- wurtzite cadmium telluride in P6_3mc, neutral tellurium-site vacancy (VTe), 36-atom supercell: DFT (PBE) calculated maximum gap around the Fermi energy 0.934 eV, calculated highest occupied to lowest unoccupied eigenvalue gap 0.934 eV [observed: CdTe (P63mc): band gap = 1.47 eV (film, UV-Vis absorption)]
- C2 Hf1 Si1 in P3m1, neutral carbon-site vacancy (VC) (next to 1 Hf and 3 Si), 32-atom supercell: DFT (PBEsol) calculated maximum gap around the Fermi energy 0.216 eV, calculated highest occupied to lowest unoccupied eigenvalue gap 0.000 eV